At the WC level, LaLuO3 [P63/mmc] (remark: doubtful) shows a mh* (harmonic average over directions) of 2.628 m_0.
According to PET-OMAD-S (machine-learned potential), Al2As4BIn [R3m] has a lowest optical phonon frequency at Γ (imaginary shown as negative) of 41.55 cm⁻¹.
At the BLYP level, a neutral Ti-on-W antisite in Hf2WTiC4 [R3m] (32-atom cell) shows a DOS within ~0.4 eV of EF of 0.239 states/eV per atom.
At the DFT-PBEsol level, a neutral selenium-site vacancy (V_Se) (3-fold site) in a sheet of ScSe2 (36-atom cell) shows an electron affinity of 4.42 eV.
At the DFT-r2SCAN level, the CrNiP(001) surface [Pnma] (6.7 Å film) (remark: not the ground state; doubtful) shows a surface energy per unit area of 1.87 J m⁻².
At the DFT (LDA) level, GeS2 [P42/nmc] shows a me* of 0.21 m_0.
At the rev-vdW-DF2 level, a (001) film of WMoIrAg (about 10 Å thick (on the ordered crystal's own axes), with Nb for the outermost Mo) shows an electron work function of 3.96 eV.
According to DFT-HSE06, the ClCoHO(11-20) surface [P6_3mc] (6.6 Å film) has a net spin moment of 0.75 μB per atom.
At the M05 level, a platinum-for-germanium substitution (Pt_Ge) in post-perovskite magnesium metagermanate (1 in 6) shows a calculated maximum gap around the Fermi energy of 5.595 eV and a calculated gap between the highest occupied and lowest unoccupied levels of 5.595 eV. Experimentally, undoped MgGeO3 (Pbca) has an optical gap of 5.68 eV (polycrystal, 295 K, diffuse reflectance).
At the PBEsol+DMFT level, Al4CoNi2Ru [P4/mmm] shows a highest long-lived on-site d-electron moment in the paramagnetic (PM) phase of 0.336 μ_B and a maximum equal-time d-shell moment of 1.345 μ_B.
According to DFT-r2SCAN, a neutral iron-on-gallium antisite (Fe_Ga) in Fe6GaIr [R-3m] (32-atom cell) has an average displacement of first-nearest-neighbor atoms away from the defect site of -0.044 Å and a largest displacement of a host atom of 0.046 Å.
At the HISS level, the FeO6Sb2(100) surface [P4_2/mnm] (9.4 Å film) (remark: doubtful: the result may have an error that comes from the set-up or the analysis) shows a largest atomic spin magnetic moment of 4.079 μ_B.
At the DFT-PBEsol level, the CaLa2Mg(110) surface [P4mm] (13.0 Å film) shows a surface energy per unit area of 0.74 J m⁻².
At the HSEsol level, the MoN2Zn(11-20) surface [P6_3mc] (5.8 Å film) shows an ionization potential (IP) of 4.02 eV.
At the SevenNet-0 (machine-learned potential) level, MnAg3S4 [I-42m] shows a single-crystal elastic constant C44 of 15.63 GPa, a VRH Poisson's ratio of 0.425, a longitudinal acoustic velocity (polycrystalline average) of 4.001 km/s, a polycrystalline shear wave velocity of 1.443 km/s and an elastic Debye temperature θD of 173.4 K.
At the DFT-PBEsol level, a sodium-for-strontium substitution (Na_Sr) in As3GePd4Sr2 [C222] (1 in 6) shows a DOS within ~0.4 eV of EF of 0.515 states/eV per atom.
According to DFT-PBEsol, a neutral O interstitial in Al7As5Sb2 [I-4m2] (28-atom cell, from the pure elements) has an energy of formation of -2.22 eV.
At the DFT-PBEsol level, the PtSrZn(11-20) surface [P-6m2] (4.3 Å film) shows an electron work function of 2.98 eV.
According to DFT-r2SCAN, the CrNSiTi(11-20) surface [R3m] (8.7 Å film) has a nearest-neighbor distance averaged over all atoms of 2.114 Å, a geometric slab thickness excluding atomic radii of 7.296 Å and a minimum distance between any two atoms of 1.928 Å.
According to OFR2, Cd6S2SeTe3 [Cm] has a volume of 29.8 Å^3/atom.
According to DFT-HSE06, the Ni5Ta(100) surface [C2/m] (11.4 Å film) (remark: doubtful: it includes the strain energy of another functional's geometry) has a surface energy per unit area of 2.36 J m⁻².
According to vdW-DF3-opt1, Ge4TiZr [F222] has a volume of 16.8 Å^3/atom.
According to PET-OMat-S (machine-learned potential), B2Fe2N3Y3 [I4/mmm] has a polycrystalline shear modulus in the Voigt-Reuss-Hill approximation of 108.5 GPa, a Young's modulus (Voigt–Reuss–Hill average) of 268.4 GPa, a single-crystal elastic constant C11 of 290.3 GPa, a single-crystal elastic constant C12 of 132.2 GPa, a single-crystal elastic constant C13 of 85.31 GPa and a single-crystal elastic constant C33 of 340.9 GPa.
According to DFT-r2SCAN, Ag5Sn [R32] has an a-axis length of 5.111 Å and a unit-cell edge length c of 14.49 Å.
According to DFT-r2SCAN, a nitrogen-for-oxygen substitution (N_O) in C2OZr3 [C2/m] (1 in 6) has a DOS within ~0.4 eV of EF of 0.247 states/eV per atom.
At the DFT-r2SCAN level, Hf2N3Ti2 [C2/m] shows a volume of 12.0 Å^3/atom.
According to r2SCAN+rVV10, a sheet of InGe6Te8 [R-3] (1 layer) has a nearest-neighbor distance averaged over all atoms of 2.688 Å, a separation of the outermost nuclei along the surface normal of 3.413 Å and an a-axis length of 9.638 Å.
According to rVV10+U, a (111) slab of cesium hexabromouranate(IV) [Fm-3m] (6.4 Å film) has a largest atomic spin magnetic moment of 1.906 μ_B.
According to DFT-r2SCAN, Au3Sb2Sn [I4/mmm] has an a-axis length of 4.018 Å and a unit-cell edge length c of 17.27 Å.
According to DFT-PBEsol, a neutral zirconium-site vacancy (V_Zr) in Al2GaZr [P4/mmm] (32-atom cell, from the pure elements) (remark: doubtful) has an energy of formation of 1.59 eV.
At the DFT-PBEsol level, the Ni3Pt(11-20) surface [R-3m] (5.2 Å film) shows a nearest-neighbor distance averaged over all atoms of 2.389 Å, a geometric slab thickness excluding atomic radii of 4.059 Å and a minimum distance between any two atoms of 2.339 Å.
According to MS-PBEl, GeMoSiTa2Zr [C2] (remark: doubtful: it includes the strain energy of another functional's geometry) has an alloy formation enthalpy from the Fmm2 parent compounds ZrTa2MoSi2 and ZrTa2MoGe2 of 3.378 meV/atom.